First-principles data

At the PBEsol level, In2Ga2MgCdO8 in Pm shows a calculated band gap of 1.22 eV. At the RPBE level, a (11-20) slab of TaSi3C4 in #156 (7.8-Å-thick slab) shows an average DOS within approximately ±0.2 eV of the Fermi level of 0.164 states/eV per atom. According to PBE+D3(BJ), a sheet of Mo2ReS5Se in Cm (1 layer) has a formation energy from the elements of -0.65 eV/atom. According to PBEsol, a (11-20) slab of AuGaSeTe in #160 (4.3-Å-thick slab) has an electron affinity of 3.82 eV. At the PBE level, a (001) slab of rock salt TaC (4.5-Å-thick slab) shows a work function φ of 3.23 eV. Measurements on it find a work function of 4.3 eV ((001) face, experiment quoted from Aizawa). According to MS2, ZnIn2Se4 in I-4 has a calculated largest energy gap near the Fermi level of 1.360 eV and a calculated gap between the highest occupied and lowest unoccupied levels of 1.360 eV. Experiment gives it a band gap of 1.82 eV (defect chalcopyrite, 298 K). At the MACE-MPA-0 (machine-learned potential) level, a sheet of InGaSe3 in R3m (1 layer) (remark: doubtful: it includes the strain energy of another functional's geometry) shows a formation energy from the elements of -0.52 eV/atom. At the PBE level, Mg3Zn2O5 in #12 (remark: doubtful: it includes the strain energy of another functional's geometry) shows a formation energy from the elements of -2.06 eV/atom. According to PBE, a (11-20) slab of HfZrCN in #160 (9.8-Å-thick slab) has a ⟨dNN⟩ of 2.208 Å, a vertical distance between the film's topmost and bottommost nuclei of 8.139 Å and a min. internuclear distance of 2.135 Å. According to PBEsol, a (001) slab of Pd3Ni in #15 (8.8-Å-thick slab) has a ⟨dNN⟩ of 2.588 Å, a vertical distance between the film's topmost and bottommost nuclei of 6.717 Å and a min. internuclear distance of 2.528 Å. According to HSE03, a V_Ga⁰ center (site 3 of 3) in a sheet of GaTe (periodic cell with 36 atoms) has a calculated largest energy gap near the Fermi level of 1.025 eV, a calculated gap between the highest occupied and lowest unoccupied levels of 0.412 eV, a cell spin magnetic moment of 1 μ_B and a largest atomic spin magnetic moment of 0.254 μ_B. According to r2SCAN+D3(BJ), a S_W⁰ center (site 1 of 2) in NbW2MoS8 in #25 (24 atoms per supercell, pure elements as reference) has an E_form of 4.85 eV. According to rev-vdW-DF2, a 2D form of ZnPS3 in #12 (layer count 2) has a calculated direct gap Eg,dir of 2.378 eV. According to PBE, a sheet of Ge4S2SeTe in Pm (1 layer) has a calculated band gap of 0.50 eV. According to PBEsol, the (11-20) surface of YAlO3 in R-3c (8.0 Å film) has an ionization energy of 6.47 eV. At the AM05 level, BaSr2Ti3O9 in #164 shows a calculated largest energy gap near the Fermi level of 1.746 eV and a calculated gap between the highest occupied and lowest unoccupied levels of 1.746 eV. At the PBEsol level, Si3GeO8 in #5 shows a reciprocal of the direction-averaged inverse hole effective mass of 2.370 mₑ and an energy relative to the composition-weighted average of SiO2 and GeO2 in their P41212 forms of 6.795 meV per atom. At the AM05 level, TiSi in Cmmm shows an average DOS within approximately ±0.2 eV of the Fermi level of 0.544 states/eV per atom. At the PBE level, a V_O⁰ center (next to 2 Sb) in NbSbO5 in #9 (periodic cell with 28 atoms) shows a calculated largest energy gap near the Fermi level of 1.583 eV and a calculated gap between the highest occupied and lowest unoccupied levels of 1.583 eV. According to PBEsol, a (110) slab of tetragonal WSi2 (11.4-Å-thick slab) has an average DOS within approximately ±0.2 eV of the Fermi level of 0.512 states/eV per atom. At the PET-MAD-S 1.6 (machine-learned potential) level, a (001) slab of orthorhombic RhGe (9.7-Å-thick slab) shows a surface energy σ of 1.60 J/m^2. At the HSE06+D3(BJ) level, a (010) slab of PbZnO2 in #11 (12.9-Å-thick slab) (remark: doubtful: the cells may differ in a second way, such as a distortion that only some of them made, so their differences needn't come from the stated change) shows an ionization energy of 5.61 eV. According to r2SCAN, a (110) slab of HfSnS4 in #74 (10.3-Å-thick slab) has a surface energy σ of 0.43 J/m^2. At the SCAN level, a neutral H interstitial in WO3 in P4/nmm (32-atom cell, W-rich) (remark: doubtful: it includes the strain energy of another functional's geometry) shows an E_form of 2.29 eV.